Compound  Symmetry  Case  lab value  Theory  Result
Co5Cu  P-62m, No. 189  -  -  r2SCAN  net spin moment 1.5 Bohr magnetons per atom
scandium aluminate  C2/m, No. 12  (001) in-plane biaxial strain of -2.25%  unstrained ScAlO3 (Pnma): volume 9.30 Å³/atom (diffraction)  PET-OMAD-S (machine-learned potential)  V/N 10 A^3/atom